With DFT-PBEsol, we obtain for Au2TiCO (Amm2, orthorhombic) a density of 10.41 g/cm³, a mean distance to the nearest neighbour of 1.981 Å, a lattice constant a of 8.618 Å, a lattice constant b of 2.573 Å, a lattice constant c of 13.52 Å and a mean distance from the Ti site to its 9 nearest neighbours of 2.763 Å.
Calculations on HgSn2ZnO4 (P4mm) with rev-vdW-DF2 yield a density of 7.358 g/cm³, a mean distance to the nearest neighbour of 2.164 Å, a lattice constant a of 3.931 Å, a lattice constant c of 8.285 Å and a mean distance from the Hg site to its 4 nearest neighbours of 2.917 Å.
With DFT (LDA), we obtain for Li2TaSbO6 (C2/m, monoclinic) a density of 5.984 g/cm³, a mean distance to the nearest neighbour of 1.990 Å, a lattice constant a of 5.036 Å, a lattice constant b of 9.450 Å, a lattice constant c of 9.923 Å and a β of the conventional cell of 104.1 °.
Calculations on ordered Mg0.5Zn0.5Se (P3m1, trigonal) with DFT (LDA) yield a density of 4.369 g/cm³, a mean distance to the nearest neighbour of 2.454 Å, a lattice constant a of 4.040 Å, a lattice constant c of 26.64 Å and a mean distance from the Se site to its 4 nearest neighbours of 2.482 Å.
With DFT-PBEsol, we obtain for Ta3WTiC5 (Imm2) a density of 13.05 g/cm³, a mean distance to the nearest neighbour of 2.190 Å, a lattice constant a of 3.103 Å, a lattice constant b of 4.397 Å, a lattice constant c of 15.57 Å and a mean distance from the Ti site to its 6 nearest neighbours of 2.188 Å.
With DFT-PBEsol, we obtain for Pb2ZrNbO6 (Fm-3m) (+0.8% biaxial strain in the (001) plane) a density of 8.331 g/cm³, a mean distance to the nearest neighbour of 2.192 Å, a shortest distance from Zr to its first shell of neighbours of 2.079 Å, a longest distance from Zr to its first shell of neighbours of 2.107 Å and a strain normal to the (001) plane of -0.485 %.
With DFT-PBE, we obtain for ZrRuPtSi2 (I-4m2) a density of 9.329 g/cm³, a mean distance to the nearest neighbour of 2.491 Å, a lattice constant a of 3.975 Å, a lattice constant c of 9.992 Å and a mean distance from the Pt site to its 4 nearest neighbours of 2.399 Å.
With DFT-PBE, we obtain for ordered W0.5Mo0.5Rh3 (P-6m2, hexagonal) a density of 13.01 g/cm³, a mean distance to the nearest neighbour of 2.701 Å, a lattice constant a of 5.500 Å, a lattice constant c of 4.373 Å and a mean distance from the Rh site to its 12 nearest neighbours of 2.726 Å.
Calculations on ordered Mg0.5Hg0.5Se0.25Te0.75 (Pmm2, orthorhombic) with DFT-PBE yield a density of 5.604 g/cm³, a mean distance to the nearest neighbour of 2.749 Å, a lattice constant a of 4.596 Å, a lattice constant b of 9.202 Å, a lattice constant c of 6.387 Å and a mean distance from the Mg site to its 4 nearest neighbours of 2.766 Å.
Calculations on VS2 (P-3m1, trigonal) with PBE+D3(BJ) yield a density of 3.994 g/cm³, a mean distance to the nearest neighbour of 2.331 Å, a lattice constant a of 3.139 Å, a lattice constant c of 5.608 Å and a mean distance from the V site to its 6 nearest neighbours of 2.331 Å. Experiment gives it a = 3.23 Å.
Calculations on BeCd3Se2Te2 (P3m1, trigonal) with DFT-PBE yield a density of 5.294 g/cm³, a mean distance to the nearest neighbour of 2.625 Å, a lattice constant a of 4.350 Å, a lattice constant c of 14.54 Å and a mean distance from the Be site to its 4 nearest neighbours of 2.539 Å.
Calculations on V2PbGe (Pmmm, orthorhombic) with DFT-PBEsol yield a density of 9.566 g/cm³, a mean distance to the nearest neighbour of 2.663 Å, a lattice constant a of 3.442 Å, a lattice constant b of 4.064 Å, a lattice constant c of 4.737 Å and a mean distance from the Pb site to its 12 nearest neighbours of 2.904 Å.
With DFT-PBEsol, we obtain for RuWNiAl (F-43m) a density of 11.64 g/cm³, a mean distance to the nearest neighbour of 2.580 Å, a lattice constant a of 5.958 Å and a mean distance from the W site to its 8 nearest neighbours of 2.580 Å.
With DFT-PBEsol, we obtain for ZnGeN2 (P3m1) a density of 5.981 g/cm³, a mean distance to the nearest neighbour of 1.874 Å, a lattice constant a of 3.172 Å, a lattice constant c of 5.289 Å and a shortest distance from Zn to another atom of 1.962 Å.
Calculations on TaNb3S8 (P-6m2) with r2SCAN+D3(BJ) yield a density of 5.076 g/cm³, a mean distance to the nearest neighbour of 2.469 Å, a lattice constant a of 3.328 Å, a lattice constant c of 24.42 Å and a mean distance from the Nb site to its 6 nearest neighbours of 2.470 Å.
With DFT-PBEsol, we obtain for ordered Mg0.5Hg0.5Se (R3m, rhombohedral) a density of 5.771 g/cm³, a mean distance to the nearest neighbour of 2.598 Å, a lattice constant a of 4.293 Å, a lattice constant c of 20.71 Å and a mean distance from the Hg site to its 4 nearest neighbours of 2.651 Å.
Calculations on ReMo3Se8 (Imm2, orthorhombic) with PBE+D3(BJ) yield a density of 7.807 g/cm³, a mean distance to the nearest neighbour of 2.520 Å, a lattice constant a of 3.254 Å, a lattice constant b of 25.48 Å, a lattice constant c of 5.675 Å and a mean distance from the Re site to its 6 nearest neighbours of 2.521 Å.
Calculations on YInGaN3 (I4mm, tetragonal) with DFT-PBE yield a density of 6.816 g/cm³, a mean distance to the nearest neighbour of 2.132 Å, a lattice constant a of 3.379 Å, a lattice constant c of 13.46 Å and a mean distance from the Y site to its 6 nearest neighbours of 2.376 Å.
Calculations on Sr2TiGeO6 (Fm-3m) with DFT-PBEsol yield a density of 5.706 g/cm³, a mean distance to the nearest neighbour of 2.068 Å, a lattice constant a of 7.697 Å and a mean distance from the Ge site to its 6 nearest neighbours of 1.899 Å.
Calculations on VHfSi2 (Pmmm) with DFT (LDA) yield a density of 8.200 g/cm³, a mean distance to the nearest neighbour of 2.613 Å, a lattice constant a of 3.543 Å, a lattice constant b of 3.842 Å, a lattice constant c of 4.249 Å and a mean distance from the Hf site to its 12 nearest neighbours of 2.748 Å.
With DFT-PBEsol, we obtain for ZrSiC2 (P63mc) a density of 4.541 g/cm³, a mean distance to the nearest neighbour of 1.970 Å, a lattice constant a of 3.284 Å, a lattice constant c of 11.22 Å and a mean distance from the Zr site to its 4 nearest neighbours of 2.141 Å.
With DFT-r2SCAN, we obtain for CdIn2HfO6 (P-6m2) a density of 7.416 g/cm³, a mean distance to the nearest neighbour of 2.072 Å, a lattice constant a of 3.536 Å, a lattice constant c of 12.75 Å and a mean distance from the Hf site to its 5 nearest neighbours of 2.028 Å.
Calculations on Cd2PI (R-3m, rhombohedral) with DFT-PBE yield a density of 6.038 g/cm³, a mean distance to the nearest neighbour of 2.858 Å, a lattice constant a of 4.139 Å, a lattice constant c of 21.28 Å and a mean distance from the P site to its 6 nearest neighbours of 2.716 Å.
Calculations on InBN2 (Cmm2) with rev-vdW-DF2 yield a density of 4.522 g/cm³, a mean distance to the nearest neighbour of 1.599 Å, a lattice constant a of 2.884 Å, a lattice constant b of 7.107 Å, a lattice constant c of 5.505 Å and a mean distance from the In site to its 3 nearest neighbours of 2.018 Å.
With DFT (LDA), we obtain for CuMn7C2 (P4/mmm, tetragonal) (remark: doubtful) a density of 7.772 g/cm³, a mean distance to the nearest neighbour of 1.999 Å, a lattice constant a of 5.228 Å, a lattice constant c of 3.691 Å and a mean distance from the Cu site to its 2 nearest neighbours of 1.846 Å.
Calculations on ordered NbSe0.25Te1.75 (Pm, monoclinic) with PBE+D3(BJ) yield a density of 7.483 g/cm³, a mean distance to the nearest neighbour of 2.757 Å, a lattice constant a of 6.597 Å, a lattice constant b of 3.451 Å, a lattice constant c of 13.10 Å and a β of the conventional cell of 90.88 °.
With DFT-PBE, we obtain for ZnTaN2 (P-6m2, hexagonal) a density of 10.46 g/cm³, a mean distance to the nearest neighbour of 2.196 Å, a lattice constant a of 3.012 Å, a lattice constant c of 5.545 Å and a mean distance from the Zn site to its 6 nearest neighbours of 2.283 Å.
With DFT-PBE, we obtain for vacancy-ordered double perovskite Cs2TeI6 a density of 4.345 g/cm³, a mean distance to the nearest neighbour of 3.262 Å, a lattice constant a of 12.09 Å and a mean distance from the Te site to its 6 nearest neighbours of 2.973 Å. Experimentally, it has a density of 4.7 g/cm³ (cubic) and a = 11.72 Å (cubic).
Calculations on CoNi2Pd (P3m1) with DFT-PBEsol yield a density of 10.07 g/cm³, a mean distance to the nearest neighbour of 2.460 Å, a lattice constant a of 2.569 Å, a lattice constant c of 8.157 Å and a mean distance from the Pd site to its 12 nearest neighbours of 2.592 Å.
With DFT-PBE, we obtain for ordered MgS0.125Se0.5Te0.375 (P3m1, trigonal) a density of 3.308 g/cm³, a mean distance to the nearest neighbour of 2.620 Å, a lattice constant a of 4.359 Å, a lattice constant c of 28.22 Å and a mean distance from the Mg site to its 4 nearest neighbours of 2.666 Å.
With DFT-r2SCAN, we obtain for BiO2 (P4_2/mnm, tetragonal) (initially in the rutile phase) a density of 8.657 g/cm³, a mean distance to the nearest neighbour of 2.223 Å, a lattice constant a of 5.111 Å, a lattice constant c of 3.540 Å and a shortest distance from Bi to another atom of 2.223 Å.
With DFT-PBE, we obtain for Sr2FeOsO6 (P4/mmm, tetragonal) (P4/mmm-ordered, unlike-pair fraction 67%) a density of 6.931 g/cm³ and a mean distance to the nearest neighbour of 2.122 Å.